Compound	Space group	Case	Method	Remark	Result	observed
CaCNAs	R3m	-	PBEsol	-	lowest ω_opt(Γ) (< 0 if imaginary) 100.0 cm⁻¹	-
tetragonal Cu₂CoMnO₄	I4̄m2	-	PBEsol	-	lattice parameter along the a axis 4.058 Å; cell length c 9.096 Å; density ρ 6.761 g/cc; average distance from each atom to its closest neighbor 1.978 Å; d_min(Co–first shell) 1.934 Å; longest Co bond length in the first coordination shell 2.052 Å	-
orthorhombic RuCoNiSi₆	Imm2	-	RPBE	-	electronic density of states near the Fermi level (within about 0.2 eV) 0.411 states/eV per atom	-
tetragonal AlTaO₄	I4₁md	ε_biax = +3% in the (001) plane, all other strains zero	HSE06@PBE	-	calculated lowest direct bandgap 4.654 eV	-
tetragonal ordered Ba₀.₅Ca₀.₅O	P4/mmm	-	rigid-ion Morse (force field)	-	lowest ω_opt(Γ) (< 0 if imaginary) 95.85 cm⁻¹	-
tetragonal ZrCoNiSi₂	I4̄m2	-	PET-OMat-S (machine-learned potential)	-	volume 13.6 Å^3/atom	-
CoNiCuIn	F-43m	-	revPBE	doubtful	electronic density of states near the Fermi level (within about 0.2 eV) 1.076 states/eV per atom	-
trigonal LaScO₃	P3m1	-	PBE	-	volume 14.2 Å^3/atom	LaScO3 (Pnma): volume 13.31 Å³/atom (diffraction)
hexagonal CuAl	P6̄m2	-2.25% strain applied along the [0001] axis	PBE	-	electronic density of states near the Fermi level (within about 0.2 eV) 0.252 states/eV per atom; mean Fermi velocity ⟨v_F⟩ 8.537 10⁵ m/s; elastic strain energy 4.612 meV/atom; applied uniaxial stress (σ > 0 for tension) -4.774 GPa	-
tetragonal PbTiO3	P4mm	-	B3PW91	-	calculated lowest direct bandgap 3.802 eV	-
BiSbSe₂Te	-	nanosheet, both in-plane lattice constants changed by -2%	r2SCAN	-	elastic strain energy 6.843 meV/atom; average in-plane stress σ_2D (+ tensile, − compressive) -1.878 N/m	-
rhombohedral KNbS₃	R3m	-	SCAN	-	calculated VBM–CBM gap 0.68 eV	-
cubic ordered GaSb₀.₇₅As₀.₂₅	P4̄3m	-	PBE+D3(BJ)	-	electronic density of states near the Fermi level (within about 0.2 eV) 0.020 states/eV per atom	-
trigonal ZnGeN₂	P3m1	constrained to the ZnSiN₂ lattice	PBE	without LO-TO splitting	highest Γ-point phonon frequency 837 cm⁻¹	unstrained ZnGeN2 (Pna21): highest zone-centre phonon 785.9 cm⁻¹ (single crystal, polarized micro-Raman)
monoclinic Ni₃Al₄	C2/m	+0.5% strain applied along the [001] axis	PBE	-	longest Ni bond length in the first coordination shell 2.519 Å; mean transverse normal strain -0.265 %	-
orthorhombic ordered Si₀.₅Ge₀.₁₂₅Sn₀.₃₇₅	Cmm2	under biaxial strain of +0.8% in the (001) plane	revTPSS	-	volume 25.8 Å^3/atom	-
rhombohedral CrNbCN	R3m	-	PBEsol	-	volume 9.7 Å^3/atom	-
tetragonal VAu₄	I4/m	ε_biax = +2.4% in the (110) plane, all other strains zero	PBEsol	-	electronic density of states near the Fermi level (within about 0.2 eV) 1.050 states/eV per atom; degree of spin polarisation around E_F 66.98 %; maximum site-projected spin moment 2.022 μ_B	unstrained VAu4 (I4/m): ordered moment 1 μB (for V, pulsed-field magnetization)
orthorhombic CSiO₄	C222₁	-	PBEsol	-	E_f -1.92 eV per atom	-
Sr2TiTaO6	P4/mmm	-	PBE	-	volume 12.9 Å^3/atom	-
trigonal ordered Ge₀.₇₅Si₀.₂₅	P3̄m1	-	LDA	-	E_f 0.02 eV per atom	-
Si2GeSn	R3m	+3% shear strain between [11-20] and [0001]	PBE	-	electronic density of states near the Fermi level (within about 0.2 eV) 0.066 states/eV per atom; elastic strain energy 2.617 meV/atom; shear stress σ_s 1.116 GPa	-
hexagonal ThGa₂	P6/mmm	-	PBEsol	-	electronic density of states near the Fermi level (within about 0.2 eV) 0.241 states/eV per atom; mean Fermi velocity ⟨v_F⟩ 4.518 10⁵ m/s	-
tetragonal Cs₃RbPt₂Cl₁₂	P4̄m2	[001]–[100] shear strain: +6.75%	PBE	-	calculated VBM–CBM gap 1.97 eV	-
tetragonal MgNb₂O₆	P4₂/mnm	-	PBEsol	-	calculated VBM–CBM gap 2.16 eV	MgNb2O6 (Pbcn): optical gap 4.2 eV (single crystal, 15 K, optical absorption edge)
rutile SnO2	P42/mnm	+1% biaxial strain in the (001) plane	rigid-ion Morse (force field)	-	volume 12.1 Å^3/atom	unstrained SnO2 (P42/mnm): volume 11.92 Å³/atom (diffraction)
orthorhombic NiCrO₄	Pnma	-	PBEsol+U	-	magnetization M 0.33 μB per atom	-
rhombohedral In₃Ga₂P₃As₂	R3m	at 3 GPa	B3LYP	-	calculated VBM–CBM gap 1.32 eV	-
NaLi3C2O6	C2/m	-	GLLB-SC	doubtful	m_h* (harmonic average over directions) 3.820 m0	-
Ga3PAs2	I-4m2	-	PBEsol	-	calculated VBM–CBM gap 0.84 eV	-
wurtzite AlSb	-	-	PBE	-	density ρ 4.102 g/cc; average distance from each atom to its closest neighbor 2.691 Å; lattice parameter along the a axis 4.387 Å; cell length c 7.224 Å; mean distance between the antimony site and the 4 closest atoms 2.694 Å	AlSb (F-43m): density 4.26 g/cm³ (300 K)
ReWSe4	P-6m2	-	r2SCAN	doubtful: it includes the strain energy of another functional's geometry	E_f -0.34 eV per atom	-